With PBEsol+DMFT at 600 K with a fixed double counting, we obtain for hexagonal NiSe (P63/mmc) (double counting: fixed, kelvin: 600) a spectral weight on magnetic ions normalised to the total at the poorer edge of the DMFT energy gap, assigned 0 if there is no gap or a broad band sets it of 0.0 %.
In experiments on CaCO3 (R-3c), the cohesive energy is 5.916 eV per atom. In experiments on CaCO3 (trigonal (marble), R-3c), the density is 2.71 g/cm³. Calculations on triclinic calcium carbonate (P-1, #2) with r2SCAN yield a mass density of 2.77 g/cm3 and a crystal binding energy relative to isolated atoms of 6.07 eV per atom.
With r2SCAN+U+rVV10, we obtain for monoclinic CrF₆V₂ (P2₁/c, #14) an E_f of -2.87 eV per atom.
Calculations on monoclinic sodium hexachloropalladate (P2₁/c, #14) with r2SCAN+rVV10 yield an E_f of -1.32 eV per atom.
With r2SCAN, we obtain for cubic Co₄LuMg (F-43m, #216) a V/N of 14.0 Å3/atom.
Calculations on ScAlSi (F-43m) with r2SCAN yield a V/N of 18.8 Å3/atom.
Calculations on SrAg2 (P6/mmm) with r2SCAN yield a mass density of 6.30 g/cm3, a formation energy with respect to competing phases of 15 meV atom⁻¹, a crystal binding energy relative to isolated atoms of 2.78 eV per atom and a DOS at E_F of 0.37 per eV per atom.
Calculations on monoclinic LuPS (P2₁/m, #11) with r2SCAN yield a mass density of 7.03 g/cm3, a formation energy with respect to competing phases of -7 meV atom⁻¹, a crystal binding energy relative to isolated atoms of 5.25 eV per atom and a DOS at E_F of 0.01 per eV per atom.
Calculations on triclinic BrFeI₅Th (P-1, #2) with r2SCAN+U yield a mass density of 4.44 g/cm3 and a formation energy with respect to competing phases of 46 meV atom⁻¹.
With r2SCAN+rVV10, we obtain for Na2GeP2S6 (P312) a computed minimum vertical gap between the valence and conduction bands of 2.44 eV.
Calculations on rhombohedral Ag₄Sb₂Sr (R-3m, #166) with r2SCAN yield an incompressibility of 58 GPa.
Calculations on hexagonal C₄K₃Pt₂Rb (P6₃mc, #186) with r2SCAN yield an incompressibility of 43 GPa.
Calculations on MgOsO4 (Cmmm) with HSE06 yield a computed minimum vertical gap between the valence and conduction bands of 1.72 eV.
As measured, MnPdSb (F-43m) has a volume of 20.16 Å³/atom (diffraction). With r2SCAN, we obtain for half-Heusler MnPdSb a V/N of 19.9 Å3/atom.
With TASK, we obtain for trigonal As₂O₆Sr (P-31m, #162) a TASK-calculated energy separation between the lowest direct gap and the fundamental gap of 0.28 eV.
Calculations on LaCuAs2 (P4/nmm) with r2SCAN yield a mass density of 7.00 g/cm3, a formation energy with respect to competing phases of 6 meV atom⁻¹, a crystal binding energy relative to isolated atoms of 4.38 eV per atom and a DOS at E_F of 0.23 per eV per atom.